Simulation summary

When MnZrO3 in #148 (temperature: 300) is calculated with r²SCAN+U (remark: without scattering by spins), the maximum directional κL at 300 K from the r2SCAN+U phonon Boltzmann transport equation is 6.78 W m⁻¹ K⁻¹, the r2SCAN+U BTE mean phonon thermal conductivity at 300 K neglecting phonon-isotope scattering is 6.47 W m⁻¹ K⁻¹, the κph,a (300 K, r2SCAN+U BTE) is 6.78 W m⁻¹ K⁻¹, the b-axis lattice thermal conductivity κl at T = 300 K from Boltzmann transport theory at the r²SCAN+U level is 6.78 W m⁻¹ K⁻¹ and the lattice thermal conductivity along the c axis at 300 K (BTE, r2SCAN+U) is 5.76 W m⁻¹ K⁻¹.
We ran r²SCAN+U on MnVO4 in #63 (temperature: 300) (remark: without scattering by spins) and found that its maximum directional κL at 300 K from the r2SCAN+U phonon Boltzmann transport equation is 7.10 W m⁻¹ K⁻¹, its r2SCAN+U BTE mean phonon thermal conductivity at 300 K neglecting phonon-isotope scattering is 6.44 W m⁻¹ K⁻¹, its κph,a (300 K, r2SCAN+U BTE) is 7.10 W m⁻¹ K⁻¹, its b-axis lattice thermal conductivity κl at T = 300 K from Boltzmann transport theory at the r²SCAN+U level is 5.16 W m⁻¹ K⁻¹ and its lattice thermal conductivity along the c axis at 300 K (BTE, r2SCAN+U) is 7.04 W m⁻¹ K⁻¹.
We ran r²SCAN+U on Y2MnFeO6 in #14 (temperature: 300, grain: 50) (remark: without scattering by spins) and found that its maximum directional κL at 300 K from the r2SCAN+U phonon Boltzmann transport equation is 6.09 W m⁻¹ K⁻¹, its r2SCAN+U BTE mean phonon thermal conductivity at 300 K neglecting phonon-isotope scattering is 5.84 W m⁻¹ K⁻¹, its κph,a (300 K, r2SCAN+U BTE) is 5.87 W m⁻¹ K⁻¹, its b-axis lattice thermal conductivity κl at T = 300 K from Boltzmann transport theory at the r²SCAN+U level is 6.09 W m⁻¹ K⁻¹ and its lattice thermal conductivity along the c axis at 300 K (BTE, r2SCAN+U) is 5.54 W m⁻¹ K⁻¹.
We ran r²SCAN+U on antipovite (Cu5O2(PO4)2) (temperature: 300) (remark: without scattering by spins) and found that its maximum directional κL at 300 K from the r2SCAN+U phonon Boltzmann transport equation is 2.16 W m⁻¹ K⁻¹, its r2SCAN+U BTE mean phonon thermal conductivity at 300 K neglecting phonon-isotope scattering is 1.63 W m⁻¹ K⁻¹, its κph,a (300 K, r2SCAN+U BTE) is 1.83 W m⁻¹ K⁻¹, its b-axis lattice thermal conductivity κl at T = 300 K from Boltzmann transport theory at the r²SCAN+U level is 1.70 W m⁻¹ K⁻¹ and its lattice thermal conductivity along the c axis at 300 K (BTE, r2SCAN+U) is 1.51 W m⁻¹ K⁻¹.
We ran r²SCAN+U on NaCuO2 in #12 (temperature: 300, grain: 20) and found that its maximum directional κL at 300 K from the r2SCAN+U phonon Boltzmann transport equation is 39.81 W m⁻¹ K⁻¹, its r2SCAN+U BTE mean phonon thermal conductivity at 300 K neglecting phonon-isotope scattering is 18.63 W m⁻¹ K⁻¹, its four-phonon contribution to the total scattering rate of heat-carrying phonons at 300 K (BTE, r2SCAN+U) is 13.7 %, its mean free path at which the normalized cumulative κph reaches 0.5 at 300 K in r²SCAN+U BTE calculations is 24.7 nm, its κph,a (300 K, r2SCAN+U BTE) is 6.28 W m⁻¹ K⁻¹ and its b-axis lattice thermal conductivity κl at T = 300 K from Boltzmann transport theory at the r²SCAN+U level is 39.81 W m⁻¹ K⁻¹.
When spinel Mn2TiO4 in Fd-3m (temperature: 300, grain: 50) is calculated with r²SCAN+U (remark: without scattering by spins), the maximum directional κL at 300 K from the r2SCAN+U phonon Boltzmann transport equation is 11.06 W m⁻¹ K⁻¹, the r2SCAN+U BTE mean phonon thermal conductivity at 300 K neglecting phonon-isotope scattering is 11.07 W m⁻¹ K⁻¹, the κph,a (300 K, r2SCAN+U BTE) is 11.06 W m⁻¹ K⁻¹, the b-axis lattice thermal conductivity κl at T = 300 K from Boltzmann transport theory at the r²SCAN+U level is 11.06 W m⁻¹ K⁻¹ and the lattice thermal conductivity along the c axis at 300 K (BTE, r2SCAN+U) is 11.06 W m⁻¹ K⁻¹.
We ran r²SCAN+U on Ti2VO4 in #12 (temperature: 300) (remark: without scattering by spins) and found that its maximum directional κL at 300 K from the r2SCAN+U phonon Boltzmann transport equation is 22.12 W m⁻¹ K⁻¹, its r2SCAN+U BTE mean phonon thermal conductivity at 300 K neglecting phonon-isotope scattering is 19.20 W m⁻¹ K⁻¹, its κph,a (300 K, r2SCAN+U BTE) is 13.91 W m⁻¹ K⁻¹, its b-axis lattice thermal conductivity κl at T = 300 K from Boltzmann transport theory at the r²SCAN+U level is 20.89 W m⁻¹ K⁻¹ and its lattice thermal conductivity along the c axis at 300 K (BTE, r2SCAN+U) is 21.70 W m⁻¹ K⁻¹.
When α-NaVO2 (temperature: 300) is calculated with r²SCAN+U (remark: without scattering by spins), the maximum directional κL at 300 K from the r2SCAN+U phonon Boltzmann transport equation is 14.22 W m⁻¹ K⁻¹, the r2SCAN+U BTE mean phonon thermal conductivity at 300 K neglecting phonon-isotope scattering is 11.97 W m⁻¹ K⁻¹, the κph,a (300 K, r2SCAN+U BTE) is 14.21 W m⁻¹ K⁻¹, the b-axis lattice thermal conductivity κl at T = 300 K from Boltzmann transport theory at the r²SCAN+U level is 14.04 W m⁻¹ K⁻¹ and the lattice thermal conductivity along the c axis at 300 K (BTE, r2SCAN+U) is 8.43 W m⁻¹ K⁻¹.
We ran r²SCAN+U on HfVO4 in #13 (temperature: 300) (remark: without scattering by spins) and found that its maximum directional κL at 300 K from the r2SCAN+U phonon Boltzmann transport equation is 9.72 W m⁻¹ K⁻¹, its r2SCAN+U BTE mean phonon thermal conductivity at 300 K neglecting phonon-isotope scattering is 8.32 W m⁻¹ K⁻¹, its κph,a (300 K, r2SCAN+U BTE) is 9.57 W m⁻¹ K⁻¹, its b-axis lattice thermal conductivity κl at T = 300 K from Boltzmann transport theory at the r²SCAN+U level is 6.02 W m⁻¹ K⁻¹ and its lattice thermal conductivity along the c axis at 300 K (BTE, r2SCAN+U) is 9.24 W m⁻¹ K⁻¹.
When NiFe2O4 in P4122 (temperature: 300) is calculated with r²SCAN+U (remark: without scattering by spins), the maximum directional κL at 300 K from the r2SCAN+U phonon Boltzmann transport equation is 28.22 W m⁻¹ K⁻¹, the r2SCAN+U BTE mean phonon thermal conductivity at 300 K neglecting phonon-isotope scattering is 27.40 W m⁻¹ K⁻¹, the κph,a (300 K, r2SCAN+U BTE) is 26.64 W m⁻¹ K⁻¹, the b-axis lattice thermal conductivity κl at T = 300 K from Boltzmann transport theory at the r²SCAN+U level is 26.64 W m⁻¹ K⁻¹ and the lattice thermal conductivity along the c axis at 300 K (BTE, r2SCAN+U) is 28.22 W m⁻¹ K⁻¹. When NiFe2O4 (Fd-3m) is measured, the thermal conductivity is 12.3 W/(m K) (polycrystal, 93.3% dense, 300 K, laser flash diffusivity).
When ZnMnTeO6 in #102 (temperature: 300) is calculated with r²SCAN+U (remark: without scattering by spins), the maximum directional κL at 300 K from the r2SCAN+U phonon Boltzmann transport equation is 16.61 W m⁻¹ K⁻¹, the r2SCAN+U BTE mean phonon thermal conductivity at 300 K neglecting phonon-isotope scattering is 16.13 W m⁻¹ K⁻¹, the κph,a (300 K, r2SCAN+U BTE) is 15.28 W m⁻¹ K⁻¹, the b-axis lattice thermal conductivity κl at T = 300 K from Boltzmann transport theory at the r²SCAN+U level is 15.28 W m⁻¹ K⁻¹ and the lattice thermal conductivity along the c axis at 300 K (BTE, r2SCAN+U) is 16.61 W m⁻¹ K⁻¹.
When FeSbO4 in #109 (temperature: 300) is calculated with r²SCAN+U (remark: without scattering by spins), the maximum directional κL at 300 K from the r2SCAN+U phonon Boltzmann transport equation is 24.21 W m⁻¹ K⁻¹, the r2SCAN+U BTE mean phonon thermal conductivity at 300 K neglecting phonon-isotope scattering is 22.47 W m⁻¹ K⁻¹, the κph,a (300 K, r2SCAN+U BTE) is 21.42 W m⁻¹ K⁻¹, the b-axis lattice thermal conductivity κl at T = 300 K from Boltzmann transport theory at the r²SCAN+U level is 21.42 W m⁻¹ K⁻¹ and the lattice thermal conductivity along the c axis at 300 K (BTE, r2SCAN+U) is 24.21 W m⁻¹ K⁻¹.